First-principles data

tetragonal Lu₂IrPt (space group P4/mmm)
functional: r2SCAN
V/N: 19 Å^3/atom

cubic Ba₃ThB₂₄ (space group Im-3m)
functional: r2SCAN
magnetization M: 0.0 Bohr magnetons per atom

rhombohedral RbK₂Ag₃Bi₂ (space group R-3m)
functional: r2SCAN
V/N: 33 Å^3/atom

Li2ZrTeO6 (space group R3)
functional: HSE06
calculated band gap: 4.9 eV
expt.: band gap = 4.08 eV

cubic Hf₃NbC₄ (space group Pm-3m)
functional: r2SCAN
V/N: 12 Å^3/atom

ZrMoSi (space group Pnma)
functional: r2SCAN
calculated band gap: 0.0 eV

ScSeCl (space group Pmmn)
functional: r2SCAN+D4
V/N: 25 Å^3/atom

hexagonal Sr₂PdGa₃ (space group P-6m2)
functional: PBEsol
mass per unit volume: 5.57 g/cm³
electronic DOS g(EF): 0.66 per eV per atom

trigonal Li₇Pd₂ (space group P-3m1)
functional: r2SCAN
mass per unit volume: 3.24 g/cm³
formation energy ΔEcp relative to the most competing phases: 6 meV/atom
E_coh: 2.37 eV/atom
electronic DOS g(EF): 0.26 per eV per atom

hexagonal CaBe₅ (space group P6/mmm)
functional: r2SCAN
magnetization M: 0.0 Bohr magnetons per atom

tetragonal Nb₂W (space group I4/mmm)
functional: linear response in PBEsol
electron-phonon coupling constant: 0.56

hexagonal Zr₃Ru₃Sb₂As (space group P-62m)
functional: r2SCAN
magnetization M: 0.0 Bohr magnetons per atom

hexagonal Rb₂Te (space group P6₃/mmc)
functional: r2SCAN+rVV10
V/N: 41 Å^3/atom

cubic NiTe₂ (space group Pa-3)
functional: r2SCAN
V/N: 23 Å^3/atom
expt.: NiTe2 (P-3m1): volume = 22.94 Å³/atom (diffraction)

orthorhombic TaOI₂ (space group Pmmn)
functional: r2SCAN+rVV10
magnetization M: 0.0 Bohr magnetons per atom

BiAsO4 (space group I41/a)
functional: PBEsol, with polar phonons by Feynman's polaron
electron large-polaron effective mass: 0.851 m_0
phonon-renormalized hole mass (Fröhlich polaron): 1.869 m_0

cubic IrBe₃ (space group Fm-3m)
functional: r2SCAN
V/N: 10 Å^3/atom

Lu2CuAuSe4 (space group P3m1)
functional: HSE06
calculated band gap: 1.8 eV

ZrTaN3 (space group C2/m)
functional: r2SCAN
mass per unit volume: 7.82 g/cm³
E_coh: 6.96 eV/atom

antiperovskite MnFe₃N
functional: r2SCAN
E_form: -0.1 eV/atom

orthorhombic SrMg₄Zn (space group Cmcm)
functional: r2SCAN
mass per unit volume: 2.74 g/cm³
E_coh: 1.78 eV/atom
electronic DOS g(EF): 0.37 per eV per atom

Na2Zr5Se8 (space group C2/m)
functional: r2SCAN
E_form: -1.5 eV/atom

orthorhombic CaYB₃C₂ (space group Amm2)
functional: PBEsol
mass per unit volume: 3.68 g/cm³
electronic DOS g(EF): 0.27 per eV per atom

monoclinic Sb₂SiO₅ (space group P2₁/c)
functional: a learned potential, harmonic, on a structure that the potential relaxed and DFT didn't
lowest Γ-point optical phonon frequency from a machine-learned potential (negative if imaginary): 29 cm-1
ω_max(Γ) (MLIP, no LO-TO splitting): 1032 cm-1
lowest vibrational wavenumber among modes that double the unit cell (machine-learned force field, negative when imaginary): 22 cm-1
wavenumber of the largest imaginary mode from a machine-learned force field (written as negative, 0 if absent): 0 cm-1
phonon ω_max (MLIP): 1063 cm-1
⟨ωph⟩ (ML potential): 418 cm-1

orthorhombic CuSiSe₂Br (space group Pmn2₁)
functional: r2SCAN+D4
conduction-band effective mass: 0.39 m_0

tetragonal Ti₂Si₂SbTe (space group P4mm)
functional: PBEsol
ρph(300 K) along the most conductive axis: 17.83 μΩ·cm
electrical resistivity anisotropy ratio (max/min): 3.44
resistivity due to phonon scattering at 77 K, calculated with Ziman's formula: 2.46 μΩ·cm
phonon-limited temperature coefficient of resistivity α (300 K): 0.40 % per K
τ_Drude(300 K): 21.1 fs
plasma frequency (PBEsol): 3.15 eV

monoclinic Lu₅YNiCu₃ (space group Cm)
functional: r2SCAN
maximum magnetic moment on an individual atom: 0.11 μB
magnetisation μ0M: 0.06 T
absolute spin polarisation at the Fermi level: 7 %

KCdP (space group P4/nmm)
functional: r2SCAN+rVV10
calculated band gap: 1.0 eV

hexagonal Zr₂CSb (space group P6₃/mmc)
functional: a learned potential, Reuss's bound at 300 K, on a structure that the potential relaxed and DFT didn't
Reuss bulk modulus at 300 K from a machine-learning interatomic potential: 146.5 GPa

rhombohedral ZnB₂N₂ (space group R-3m)
functional: r2SCAN+rVV10
mass per unit volume: 3.59 g/cm³
E_coh: 5.84 eV/atom
electronic DOS g(EF): 0.067 per eV per atom

LiScCu2Sb2 (space group R3m)
functional: HSE06
calculated band gap: 0.0 eV

LiTaSiO5 (space group Cc)
functional: r2SCAN, an upper bound
E_nonpolar − E_polar: -4.9 meV/atom
polarization switching barrier: 5.8 meV/atom